Calculated properties

1. chalcopyrite MgGeP2, Cu_Mg, 1-in-10 replacement: DFT-PBEsol substitution energy 1.49 eV
2. cobalt rhodium fluoride (CoRhF6) (space group R-3), (11-20) surface, 5.0 Å slab: DFT-PBEsol electron work function 7.43 eV
3. AcOBr (space group P4/nmm), (100) surface, 8.5 Å slab: HSE12 computed smallest valence-to-conduction band gap at the same k-point 5.293 eV
4. SmNi2Sb2 (space group P4/nmm): DFT-r2SCAN (remark: not the ground state) net spin moment 1.14 μB per atom
5. cesium barium cadmium selenide (Cs2BaCd2Se4) (space group C2/m): DFT-HSE06 computed smallest valence-to-conduction band gap at the same k-point 2.382 eV
6. yttrium palladium silicide (Y2Pd5Si2) (space group P4/mmm): DFT (LDA) formation energy per atom -1.01 eV atom⁻¹
7. IrNi4 (space group I4/m), (100) surface, 8.4 Å film: DFT (LDA) (remark: doubtful) electron work function 4.95 eV
8. tantalum molybdenum oxide (TaMoO4) (space group Cmmm): DFT-r2SCAN lattice constant a 6.944 Å, unit cell dimension b 6.980 Å, lattice parameter c 2.822 Å, density 8.278 g/cm3, avg. NN distance r_NN 2.000 Å, separation of the closest pair of atoms 1.994 Å
9. hafnium molybdenum antimonide (HfMoSb) (space group I4/mmm), neutral Hf_Mo, 30-atom supercell, referenced to the pure elements: PET-OMat-S (machine-learned potential) E_form 0.28 eV
10. Sn2Pb3S4Se (space group I4mm), Bi_Sn (next to 2 S and 4 Se), 1-in-10 replacement: DFT-r2SCAN computed widest band gap in the vicinity of the Fermi level 0.213 eV, computed E_LUMO − E_HOMO 0.000 eV
11. AlGa3N2P2 (space group P1), neutral Vac_N (site 3 of 4), simulation box of 32 atoms: DFT-r2SCAN average nearest-neighbor outward relaxation at the defect site 0.009 Å, maximum atomic displacement in the host lattice 0.373 Å
12. NbMnFeAl intermetallic (space group F-43m), (110) surface, 10.4 Å slab: DFT (LDA) electron work function 4.82 eV
13. Mn3Fe2Co intermetallic (space group Cmm2): DFT-PBEsol lattice constant a 2.726 Å, unit cell dimension b 3.937 Å, lattice parameter c 11.93 Å, density 8.702 g/cm3, avg. NN distance r_NN 2.386 Å, separation of the closest pair of atoms 2.368 Å
14. fluorite-type In2Au, As_Au, 1-in-8 replacement: DFT-r2SCAN near-Fermi-level density of states (DOS, window half-width ≈ 0.4 eV) 0.321 states/eV per atom
15. gallium aluminum phosphide (Ga7AlP8) (space group Cm), neutral Vac_P (site 4 of 8), 32-atom supercell, referenced to the pure elements: MACE-MPA-0+D3(BJ) (machine-learned potential) E_form 2.22 eV
16. zirconium nickel copper silicide (ZrNiCuSi2) (space group I-4m2): DFT (LDA) near-Fermi-level density of states (DOS, window half-width ≈ 0.4 eV) 0.304 states/eV per atom
17. Ni5Pt3GeSi3 (space group Pm), neutral O_i, 24-atom supercell, referenced to the pure elements: DFT-r2SCAN E_form 0.84 eV
18. A15 PtV3 (space group Pm-3n), Ta_V, 1-in-24 replacement: PET-OMAD-S (machine-learned potential) substitution energy 0.21 eV
19. zircon-type LuVO4 (space group I41/amd): DFT-PBEsol lattice constant a 7.007 Å, lattice parameter c 6.176 Å [expt.: a = 7.023, c = 6.231 Å (powder XRD at ambient conditions)]
20. Sc4PdIn3, (110) film, about 9 Å thick (on the ordered crystal's own axes): DFT-HSE06 computed band gap 0.00 eV
21. cerium palladium antimonide (CePdSb2) (space group P4/nmm), neutral Pd_Sb (8-fold site), simulation box of 32 atoms: DFT-r2SCAN average nearest-neighbor outward relaxation at the defect site -0.104 Å, maximum atomic displacement in the host lattice 0.234 Å
22. Sc4GeS3, (100) thin film, approximately 8 Å thick, with Y on the outermost Sc sites: DFT-r2SCAN (remark: doubtful) near-Fermi-level density of states (DOS, window half-width ≈ 0.2 eV) 0.279 states/eV per atom
23. zirconium vanadium nitride (Zr2VN2) (space group C2/m), (110) surface, 16.4 Å slab: PET-MAD-S 1.6 (machine-learned potential) γ_surf 2.60 J/m2
24. Au2AgIn2 (space group Pmmn), neutral Au vacancy (next to 2 Ag and 6 In), 30-atom cell, from the pure elements: PET-OMat-S (machine-learned potential) E_form 0.94 eV